AuSnIn2 (#6) | DFT (LDA) | volume 23.6 A^3/atom
Zr2ZnGa5 (#65) | PET-MAD-S 1.6 (machine-learned potential) | volume 17.1 A^3/atom
C3BrN (P21/m) | r2SCAN+D3(BJ) (remark: doubtful: it relaxed to a cell whose proportions differ from the given one's by over 8%) | volume 18.6 A^3/atom
Mn2Fe2Ni (I4mm), -0.5% uniaxial strain along [001] | DFT-r2SCAN | volume 13.0 A^3/atom
barium hexafluoroiridate(IV) (BaIrF6) (#166), +1.5% biaxial strain in the (11-20) plane | SevenNet-l3i5 (machine-learned potential) | volume 15.8 A^3/atom; vs experiment: unstrained BaIrF6 (R-3): volume 14.38 Å³/atom (293 K, diffraction)
Mg2Zn2S3Te (R3m) | DFT-HSE06 | volume 23.6 A^3/atom
SiGe (#166), +1% biaxial strain in the (11-20) plane | PET-OMat-S (machine-learned potential) | volume 22.4 A^3/atom
ScIn2AlN4 (#65), at 6 GPa | DFT-HSE06 | volume 11.0 A^3/atom
TiSn3Se8 (#10), +2.4% uniaxial strain along [100] | r2SCAN+D3(BJ) | volume 25.5 A^3/atom
CaBrF (F-43m) | DFT (LDA) | volume 20.8 A^3/atom
beta-gallium oxide | r2SCAN+D4 | volume 10.4 A^3/atom; vs experiment: volume 10.44 Å³/atom (273 K, diffraction)
CdZnSSe (#6) | DFT-PBEsol | volume 23.4 A^3/atom
yttrium niobate (YNbO4) (#216) | DFT-r2SCAN | volume 32.1 A^3/atom; vs experiment: YNbO4 (C2/c): volume 12.36 Å³/atom (diffraction)
ZnCdAs2O7 (#9) | MACE-MPA-0 (machine-learned potential) | volume 13.6 A^3/atom
HfZrInGa (#99) | TPSS | volume 19.8 A^3/atom
Pd4AuIn (#12), at 9 GPa | TM | volume 15.1 A^3/atom
orthorhombic lanthanum tantalate | DFT-PBEsol | volume 13.5 A^3/atom; vs experiment: volume 13.61 Å³/atom (diffraction)
Ti2RuZn (#123), +1% uniaxial strain along [001] | rev-vdW-DF2 | volume 14.8 A^3/atom
MoCoNi2Al2 (I4/mmm) | DFT-r2SCAN (remark: doubtful) | volume 12.1 A^3/atom
LuNi4Ga (#216) | HSE12s | volume 13.1 A^3/atom
Hf2AlGe2 (#12) | r2SCAN+SOC | volume 17.6 A^3/atom
Ga2AlPAs2 (#156), at 8 GPa | ωB97X | volume 20.3 A^3/atom
BaSrCdAs2 (#36), -1% biaxial strain in the (001) plane | DFT-r2SCAN | volume 30.3 A^3/atom
Pb2SnSTe2 (#156), at 3 GPa | HISS | volume 29.1 A^3/atom